First-principles data

Formula	Space group	Method	Volume [Å³/atom]	measured
ordered Ba0.5Ca0.5H2	Pmn21	DFT (PBE)	15.4	-
4H-Ge	P63/mmc	Tersoff (force field)	22.6	Ge (Fd-3m): volume = 22.64 Å³/atom (298 K, diffraction)